First-principles data

At the RPBE against the same mixture level, ScRu₄B₄ (I4₁/acd) (compare: mixture) shows an energy in RPBE above the mixture of its competing phases of 43 meV per atom.
At the DFT-PBE level, Ce₃Ta₂Si₃ (P6₃/mcm) shows a net moment of 0.12 μB per atom.
According to DFT-r2SCAN, NaNbB₂O₆ (Cc) has a net moment of 0.00 μB per atom.
According to DFT-r2SCAN, ThInPo (P4/nmm) has a density of 9.83 g/cm³, an energy above competing phases of 38 meV/atom, a cohesive energy of 4.25 eV/atom and a states at Fermi level of 0.47 per eV per atom.
According to DFT-r2SCAN, ErNi₂Si₂ (I4/mmm) has a volume of 14.5 Å³ per atom. Experiment gives it a volume of 14.84 Å³/atom (295 K, diffraction).
At the PBEsol level, Si: silicon with 1 B and 2 O added, and 2 Si removed, in charge state −1, structure 98fe22 shows an energy from the start of -0.78 eV.
At the r2SCAN+rVV10 level, V₂BN (Cmcm) shows a density of 6.04 g/cm³, an energy above competing phases of 45 meV/atom, a cohesive energy of 6.38 eV/atom and a states at Fermi level of 0.46 per eV per atom.
At the DFT-r2SCAN level, Cu₆GaAl (Pmm2) shows a density of 8.20 g/cm³, an energy above competing phases of 2 meV/atom, a cohesive energy of 3.88 eV/atom and a states at Fermi level of 0.30 per eV per atom.